According to PBEsol, Ni3Mg4 in C2/m, #12 (under biaxial strain of -1.5% in the (001) plane) has a volume of 15.7 Å³/atom.
In the lab, Cu (Fm-3m) shows a volume of 11.81 Å³/atom (diffraction). At the r²SCAN level, face-centered cubic Cu shows a volume of 11.5 Å³/atom.
According to SevenNet-0 (machine-learned potential), MoCaPb2O6 in Fm-3m, #225 has a volume of 14.8 Å³/atom.
Measurements on unstrained SnSe (Fm-3m) find a volume of 27.27 Å³/atom (diffraction). At the LDA level, rock salt SnSe (under biaxial strain of -2.4% in the (110) plane) shows a volume of 24.7 Å³/atom.
At the SevenNet-l3i5 (machine-learned potential) level, Cs2O6BrCl in Cm, #8 shows a volume of 21.9 Å³/atom.
According to PBE+D3(BJ), MoTaS2Te2 in P-6m2, #187 has a volume of 21.0 Å³/atom.
According to PET-OMat-S (machine-learned potential), Ru4Pt2NiAl7 in P4mm (at 8 GPa) has a volume of 13.1 Å³/atom.
Experimentally, Mg3Sb2 (P-3m1) has a volume of 26.18 Å³/atom (diffraction). At the r²SCAN level, alpha-Mg3Sb2 shows a volume of 26.2 Å³/atom.
In experiments on SnTe (Fm-3m), the volume is 31.11 Å³/atom (diffraction). At the r²SCAN level, cubic SnTe shows a volume of 32.3 Å³/atom.
At the PBEsol level, Co2PtSi6 in P-3m1, #164 shows a volume of 13.6 Å³/atom.
At the PBEsol level, In2ZnO4 in Pnma, #62 shows a volume of 12.9 Å³/atom.
In experiments on MnSe (P63mc), the volume is 24.70 Å³/atom (diffraction). According to SCAN, MnSe in P6_3/mmc, #194 (remark: not the ground state; doubtful: it relaxed to a cell whose proportions differ from the given one's by over 8%) has a volume of 20.6 Å³/atom.
Experiment gives InAs (F-43m) a volume of 27.79 Å³/atom (diffraction). According to vdW-DF-C09, 2H-InAs has a volume of 28.9 Å³/atom.
As measured, unstrained In2S3 (R-3c) has a volume of 21.83 Å³/atom (diffraction). According to PET-OMat-S (machine-learned potential), In2S3 in R-3c, #167 (under biaxial strain of -1.5% in the (11-20) plane) has a volume of 22.6 Å³/atom.
At the LDA level, CuAu-I ordered GaInAs2 shows a volume of 24.9 Å³/atom.
According to PBE, Co8MnPrGe2 in I4_1/amd, #141 has a volume of 13.2 Å³/atom.
In experiments on unstrained SrLi2GeS4 (I-42m), the volume is 20.73 Å³/atom (293 K, diffraction). According to LDA, SrLi2GeS4 in I-42m, #121 (under biaxial strain of -0.8% in the (001) plane) has a volume of 19.6 Å³/atom.
At the MACE-MPA-0 (machine-learned potential) level, Hf2InSc2N5 in R-3m, #166 (+1% uniaxial deformation along [11-20]) shows a volume of 13.6 Å³/atom.
At the PET-MAD-S 1.6 (machine-learned potential) level, ZnMgO2 in P3m1, #156 (under biaxial strain of +0.8% in the (0001) plane) shows a volume of 11.9 Å³/atom.
According to vdW-DF-cx, SnGeSeTe in R3m (+1% uniaxial strain along [0001]) has a volume of 26.9 Å³/atom.
At the PBEsol level, Cd4MgO5 in P6_3mc, #186 shows a volume of 15.4 Å³/atom.
At the PBE level, stannite Cu2MnSnS4 in I-42m (-0.75% biaxial strain in the (100) plane) shows a volume of 20.6 Å³/atom.
According to PBE+D3(BJ), vacancy-ordered double perovskite Rb2SeBr6 in Fm-3m has a volume of 32.5 Å³/atom.
At the r²SCAN level, VPtSi in F-43m shows a volume of 16.2 Å³/atom.
At the optB88-vdW level, TaAlSe4 in P-6m2, #187 (at p = 0.5 GPa) shows a volume of 22.2 Å³/atom.
At the SevenNet-0 (machine-learned potential) level, Ga3PAs2 in Imm2, #44 shows a volume of 22.7 Å³/atom.
At the LDA level, PbTiN2 in R-3m (at 2 GPa) shows a volume of 12.2 Å³/atom.
According to PBEsol+D3(BJ), Na2HCl in R-3m, #166 (under biaxial strain of -1% in the (10-10) plane) has a volume of 17.1 Å³/atom.
At the PBE+U level, TiCoY2O6 in P2_1/c, #14 shows a volume of 11.6 Å³/atom.
At the PBEsol level, Sn5HfO6 in P-6, #174 shows a volume of 15.9 Å³/atom.
At the BLYP+D3 level, Zn3Cd2Mg2O7 in R3m, #160 (under biaxial strain of +1.2% in the (0001) plane) shows a volume of 14.0 Å³/atom.
In experiments on MnLi2F6 (P-3m1), the volume is 10.44 Å³/atom (diffraction). At the PET-OMat-S (machine-learned potential) level, MnLi2F6 in Cmmm, #65 shows a volume of 11.6 Å³/atom.